Calculated properties

We ran r²SCAN on Ruddlesden–Popper Sr4V3O10 and found that its volume per atom is 12.1 Å3/atom.

We ran r²SCAN on hafnium niobium mercury boride (Hf2NbHgB4) in P3m1 and found that its volume per atom is 12.4 Å3/atom.

When technetium osmium aluminum germanide (TcOs2Al3Ge2) in P4/mmm is calculated with r²SCAN, the volume per atom is 13.9 Å3/atom.

We ran r²SCAN on Sc4S3Cl2 in R-3m and found that its volume per atom is 19.8 Å3/atom.

When YSi3O in P-3m1 is calculated with r2SCAN+rVV10, the volume per atom is 18.2 Å3/atom.

We ran HSE on braggite (PdPt3S4) and found that its volume per atom is 17.0 Å3/atom.

We ran r2SCAN+rVV10 on rhodium aluminum germanide (Rh2AlGe2) in P3m1 and found that its volume per atom is 15.3 Å3/atom.

When YNbRu4Sn2 intermetallic in P4/mmm is calculated with r²SCAN, the volume per atom is 16.8 Å3/atom.

When barium titanium oxide (BaTi2O5) in Cmcm is calculated with r²SCAN, the volume per atom is 12.8 Å3/atom. Measurements on BaTi2O5 (C2) find a volume of 12.70 Å³/atom (293 K, diffraction).

When Ba7Zn6Hf4O21 in F-43m is calculated with r²SCAN, the volume per atom is 15.0 Å3/atom.

We ran r2SCAN+rVV10 on Ag2MgTe2 in P42/nmc and found that its volume per atom is 28.0 Å3/atom.

When Sc3InS6 in R3 is calculated with r²SCAN, the volume per atom is 21.5 Å3/atom.

When Ti2PoO6 in Pbcn is calculated with HSE, the volume per atom is 11.3 Å3/atom.

When barium bismuth hydride (Ba2BiH2) in I4/mmm is calculated with r2SCAN+rVV10, the volume per atom is 27.6 Å3/atom.

When yttrium zinc hafnium nitride (Y8ZnHf7N16) in R-3m is calculated with r²SCAN, the volume per atom is 12.9 Å3/atom.

We ran r2SCAN+U on Ni2O3 in P2/m and found that its volume per atom is 10.1 Å3/atom.

When copper zinc telluride (Cu3ZnTe4) in I-42m is calculated with r²SCAN, the volume per atom is 25.7 Å3/atom.

When MgHf5TiNbCo7Sb8 in R3m is calculated with r²SCAN, the volume per atom is 18.7 Å3/atom.

When barium lead bismuth oxide (Ba4PbBi3O12) in R-3 is calculated with r²SCAN, the volume per atom is 16.4 Å3/atom.

When ZnCo2S3 in I-4m2 is calculated with r2SCAN+rVV10, the volume per atom is 18.3 Å3/atom.

We ran r²SCAN on LiMgTi2TaC2O3 in P3m1 and found that its volume per atom is 10.2 Å3/atom.

We ran r²SCAN on SnSi in F-43m and found that its volume per atom is 27.2 Å3/atom.

When Fe4Sb2O9 in Pbam is calculated with r2SCAN+U, the volume per atom is 13.4 Å3/atom.

We ran HSE on Cu9Cd3SnSb3Se12S in R3 and found that its volume per atom is 23.5 Å3/atom.

We ran r2SCAN+U on scandium molybdenum oxide (ScMoO2) in C2/c and found that its volume per atom is 14.0 Å3/atom.

When Al2SnO5 in Cm is calculated with HSEsol, the volume per atom is 11.9 Å3/atom.

We ran r²SCAN on palladium bismuth telluride (Pd3BiTe) in R3 and found that its volume per atom is 22.0 Å3/atom.

When scandium niobium indium carbide (Sc2Nb2InC3) in P6_3/mmc is calculated with GGA-PBEsol, the volume per atom is 14.1 Å3/atom.

We ran HSE on IrSiS in P2_1/c and found that its volume per atom is 15.5 Å3/atom.

When MgAu4Zn3 intermetallic in R-3m is calculated with r²SCAN, the volume per atom is 16.0 Å3/atom.

We ran r²SCAN on ilmenite-type MgSnO3 in R-3 and found that its volume per atom is 11.3 Å3/atom.

When Zn4Sb7AsO16 in Pm is calculated with r2SCAN+rVV10, the volume per atom is 15.0 Å3/atom.